Computed values

crystal; space group; theory; B0 [GPa]; expt.
Ti2VPt; Fm-3m; PET-OMat-S (machine-learned potential); 155; -
Ga2InAlO6; #164; MACE-MPA-0 (machine-learned potential); 175; -
simple cubic As; -; GGA-PBEsol; 90; As (R-3m): bulk modulus = 41.2 GPa (single crystal, single-crystal X-ray diffraction in helium at room temperature)
Ge2SnN4; #11; PET-MAD-S 1.6 (machine-learned potential); 161; -